Simulation summary

Calculations on Y4Ti4Ga3Ge (I4mm) with PET-OMat-S (machine-learned potential) yield a volume of 21.6 Å³/atom.
With hybrid DFT (HSE06), we obtain for Ru4Al3Ge (P4/mmm) (on the lattice of Fe4Al3Ge) (remark: doubtful: a control may not isolate what it is meant to, or may not be quite as described) a density of states within about 0.2 eV of the Fermi level of 0.345 states/eV per atom.
Calculations on Hf3Te2 (I4/mmm) (+0.75% biaxial strain in the (001) plane) with DFT (LDA) yield a density of states within about 0.2 eV of the Fermi level of 0.543 states/eV per atom.
Calculations on SrPdAg4 (P-6m2) (-3% biaxial strain in the (10-10) plane) with DFT-PBEsol (remark: without LO-TO splitting) yield a highest zone-center phonon of 231 cm-1.
In experiments on unstrained FePt3 (disordered, Fm-3m), the saturation moment per atom is 1 μB (disordered by plastic deformation, 24.9 at.% Fe). With mBEEF, we obtain for L12 FePt₃ (uniaxial strain ε = +3% along [110]) (remark: not the ground state) a magnetic moment of 1.10 μB/atom.
Calculations on TeCl3 (Cm) with HSE06+D3 yield a lattice constant a of 6.629 Å, a lattice constant b of 11.81 Å, a lattice constant c of 7.013 Å, a density of 2.997 g/cm³, a mean distance to the nearest neighbour of 2.449 Å and a β of the conventional cell of 109.2 °.
With GFN1-xTB (tight binding), we obtain for Ga₂Al₂PAs₃ (R3m, no. 160) a lowest optical phonon at the zone centre (negative if imaginary) of 42.41 cm⁻¹.
With DD-r2SCANH, we obtain for β-PtO₂ (Pnnm, no. 58) (uniaxial strain ε = -3% along [001]) a calculated smallest direct gap of 1.644 eV.
With HLE16, we obtain for RbBeAs (P-6m2) (remark: doubtful) a hole mass (harmonic mean over directions) of 0.416 m_e.
With hybrid DFT (HSE06), we obtain for HgZnTe₂ (R3m, no. 160) a calculated smallest direct gap of 0.781 eV.
With hybrid DFT (HSE06), we obtain for Cs₃Rb₅S₄ (Pm, no. 6) a calculated smallest direct gap of 2.878 eV.
Calculations on ZrSn2S3Se3 (R3) with HSE06+D3(BJ) yield a calculated band gap of 1.06 eV.
Calculations on TaWMoRh (P4mm, no. 99) with DFT-PBEsol yield an elastic Debye temperature of 331.3 K.
Calculations on CdAs₂PbO₆ (R3, no. 146) with DFT-PBEsol yield a bulk modulus of 33 GPa.
Calculations on Ti₂Ga₃B (Imm2, no. 44) with DFT (r2SCAN) yield a density of states within about 0.4 eV of the Fermi level of 0.305 states/eV per atom and a highest zone-centre vibration of the computed cell of 606.3 cm⁻¹.
With DFT-PBEsol, we obtain for BaY₃Al₈ (P3m1, no. 156) (remark: without LO-TO splitting) a highest zone-center phonon of 354 cm-1.
With PET-OMat-S (machine-learned potential), we obtain for Nb₃B₄ (Immm, no. 71) (under +3% shear between [010] and [001]) (remark: without LO-TO splitting) a highest zone-center phonon of 736 cm-1.
In experiments on TaPt3 (Pmmn), the volume is 15.39 Å³/atom (diffraction). With MACE-MPA-0 (machine-learned potential), we obtain for D022 TaPt₃ (I4/mmm, no. 139) a volume of 15.9 Å³/atom.
With DFT (r2SCAN), we obtain for InGa2AlSb4 (I-4) (+3% uniaxial strain along [110]) a mean transverse strain of -0.735 %.
Calculations on CaAl₂SnO₆ (R3, no. 146) with DFT-PBEsol yield a shear modulus (Hill average) of 95.89 GPa, a Young's modulus (Hill average) of 241.6 GPa, an elastic constant C11 of 350.3 GPa, an elastic constant C12 of 143.2 GPa and an elastic constant C13 of 77.41 GPa.
Calculations on LaAg₂Si₂ (I4/mmm, no. 139) with PET-OMat-S (machine-learned potential) yield a lowest optical phonon at the zone centre (negative if imaginary) of 92.57 cm⁻¹.
Calculations on ScZrIr₂ (P4/mmm, no. 123) with DFT (r2SCAN) yield a density of states within about 0.2 eV of the Fermi level of 0.506 states/eV per atom, a mean Fermi velocity of 4.819 10⁵ m/s, a Drude plasma energy (mean over directions) of 5.308 eV, a Drude plasma energy (in the basal plane) of 3.963 eV, a Drude plasma energy (along c) of 7.288 eV and a resistivity times mean free path, ρλ (mean over directions) of 11.81 10⁻¹⁶ Ω m².
Calculations on SrCaAg₂Ga₂ (P3̄m1, no. 164) with hybrid DFT (HSE06) yield a bulk modulus of 44 GPa.
Calculations on Hf₂ZrCN₂ (I4/mmm, no. 139) with DFT-PBEsol yield a volume of 11.8 Å³/atom.